Calculated properties

Formula, Space group, Case, Method, Remark, Result, measured
MnP-type chromium monophosphide, -, "(010) surface, slab thickness = 6.0 Å", r2SCAN, doubtful, surface energy per unit area 2.2 J/m^2, -
CrB-type zirconium monosilicide, -, "neutral nitrogen in an interstitial position, simulation box of 24 atoms", PBE, -, largest host-atom relaxation distance 0.131 angstrom, -
Ga₅AlAs₆, P3m1, "mercury substituting for gallium (site 5 of 5), on 1 of 15 sublattice sites", PBE+D3(BJ), -, ΔE_sub 1.5 eV, -
WReO6, Cmmm, -, PBEsol, -, density of states N(E) averaged over approximately EF ± 0.4 eV 0.215 states/eV per atom, -
YScN₂, P4/mmm, -, PBE, -, volume per atom 13 Å3/atom, -
wurtzite GaP, P63mc, -, HSE06@PBE, -, theoretical band gap Eg 2.0 eV, "GaP (P63mc): band gap 2.19 eV (nanostructure, film, 10 K, photoluminescence excitation)"
Fe3Ni, -, "(111) film, about 8 Å thick, with Mo for the outermost Fe", PBE, -, theoretical band gap Eg 0.0 eV, -
Ba₃TiO₅, I4/mcm, "neutral barium monovacancy (10-fold site), simulation box of 36 atoms", LDA, -, total spin magnetic moment of the cell 2 Bohr magnetons; largest on-site spin moment 0.438 Bohr magnetons, -